Computed values

We ran r2SCAN+D3(BJ) on trigonal PbTiBr6 (lead titanium bromide) [P312, no. 149] and found that its volume per atom is 33.2 Å³ per atom. Measurements on LiBGeO4 (I-4) find a volume of 9.99 Å³/atom (diffraction). When tetragonal LiBGeO4 [I-4, no. 82] is calculated with DFT-PBE, the volume per atom is 10.3 Å³ per atom.